Simulation summary

compound  symmetry  case  theory  remark  result  measured
InGaN<sub>2</sub>  P-4m2  -  HSE06@PBE  -  calculated bandgap energy 1.1 eV  In0.5Ga0.5N (alloy, wurtzite, P63mc): band gap 1.75 eV (film, 295 K, optical absorption)
ZrMoN<sub>2</sub>  P-6m2  7.5 GPa  GGA-PBEsol  -  atomic volume 10 Å3/atom  -
EuFe2PAs  I4mm  -2.4% uniaxial strain along [100], other dimensions held  GGA-PBE  -  highest spin magnetic moment among all atomic sites 6.484 μ_B; elastic strain energy 7.056 meV atom⁻¹; tension-positive uniaxial stress -5.722 GPa  -
Ga2Al3Sb5  I-4m2  at 6 GPa  GGA-PBE  -  harmonic average of the effective mass of holes over crystal directions 0.166 m_0  -
wurtzite cadmium telluride  P6<sub>3</sub>mc  -1% strain applied along the [1-100] axis  PBE0@PBE  -  calculated bandgap energy 2.2 eV  CdTe (P63mc): band gap 1.47 eV (film, UV-Vis absorption)
W2Zr2S5Se3  P3m1  -  GFN1-xTB (tight binding)  doubtful: it relaxed to a cell whose proportions differ from the given one's by over 8%  density of states within about 0.4 eV of the Fermi energy 0.299 states/eV per atom; Voigt–Reuss–Hill shear modulus 22.70 GPa; Young's modulus (Voigt–Reuss–Hill average) 60.00 GPa; elastic constant C<sub>11</sub> 142.6 GPa; elastic constant C<sub>12</sub> 51.53 GPa; elastic constant C<sub>13</sub> 17.02 GPa  -
barium carbonate  C2/m  -  DFT-LDA  -  relative energy E<sub>rel</sub> (reference: Pnma structure) 35.13 meV atom⁻¹  -
zincblende gallium nitride  F-43m  biaxial ε<sub>∥</sub> = +2%, (001) plane  Stillinger-Weber (force field)  -  elastic strain energy 9.131 meV atom⁻¹; mean biaxial stress (tension positive) 6.265 GPa  -